DFT results

## Si8C7Ge [Pm, #6]
PET-OMat-S (machine-learned potential) results
V/N: 11.5 Å3/atom

## Zn2HfZrO6 [P4/mmm]
GGA-PBE results
V/N: 13.8 Å3/atom

## ordered Cd0.25Zn0.75S [P3m1, #156], -2.4% uniaxial strain along [1-100]
r²SCAN results
V/N: 20.7 Å3/atom

## cubic perovskite lead metastannate, started as Pmmm
DFT-LDA results
V/N: 13.0 Å3/atom
observed: PbSnO3 (Fd-3m): volume 15.39 Å³/atom (diffraction)

## HgGa2As2 (mercury gallium arsenide) [Cmmm, #65]
PET-OMat-S (machine-learned potential) results
V/N: 22.1 Å3/atom

## beta-cristobalite SiO2 [I-42d], at 2.5 GPa
non-SCC DFTB (tight binding) results
V/N: 12.7 Å3/atom
observed: SiO2 (P3221) at ambient pressure: volume 12.57 Å³/atom (diffraction)

## SnSi5Ge6 [C2, #5], +1% biaxial strain in the (010) plane
PET-MAD-S 1.6 (machine-learned potential) results
V/N: 22.7 Å3/atom

## indium arsenide [Pmmn, #59]
GGA-PBE results
V/N: 23.5 Å3/atom
observed: InAs (F-43m): volume 27.79 Å³/atom (diffraction)

## MgCdSSe [P3m1], -1.2% biaxial strain in the (10-10) plane
PET-OMAD-S (machine-learned potential) results
V/N: 25.1 Å3/atom

## ZnCdIn4Se8 [C2], +0.5% uniaxial strain along [001]
PET-MAD-S 1.6 (machine-learned potential) results
V/N: 28.4 Å3/atom

## gallium phosphide [R-3m, #166]
GGA-PBE results
V/N: 21.4 Å3/atom
observed: GaP (F-43m): volume 20.24 Å³/atom (diffraction)

## RuO2 [Fm-3m], at 3 GPa
GGA-PBEsol results
V/N: 9.0 Å3/atom
observed: RuO2 (P42/mnm) at ambient pressure: volume 10.45 Å³/atom (diffraction)

## RbLuAsI [R3m, #160], at 4 GPa
PBE+D3(BJ) results
V/N: 30.0 Å3/atom

## KSbP2 [Fd-3m, #227]
DFT-LDA results
V/N: 45.3 Å3/atom

## ordered W0.5Mo0.5 [Cmmm, #65], -2% biaxial strain in the (100) plane
GGA-PBEsol results
V/N: 15.2 Å3/atom

## ordered CrS0.5Se0.5 [P3m1, #156]
GGA-PBEsol results
V/N: 21.5 Å3/atom